Calculated properties

DFT-r2SCAN gives the (010) surface of RuRhCoAl3 in Amm2 (4.1 Å film) an electronic density of states near the Fermi level (within about 0.2 eV) of 0.876 states/eV per atom.
In the lab, SnSSe (alloy, P-3m1) shows a band gap of 1.59 eV (nanostructure, diffuse reflectance). DFT-PBEsol gives the (110) surface of SnSSe in I41md (7.9 Å film) a theoretical bandgap energy of 0.69 eV.
DFT (LDA) gives a freestanding sheet of Bi1 Sb1 Se2 Te1 in #160 (N = 2 layers) (remark: doubtful) a CBM depth below vacuum of 4.67 eV.
MACE-MPA-0 (machine-learned potential) gives the (100) surface of TiW in P21/m (8.2 Å film) a specific surface energy of 2.46 J m⁻².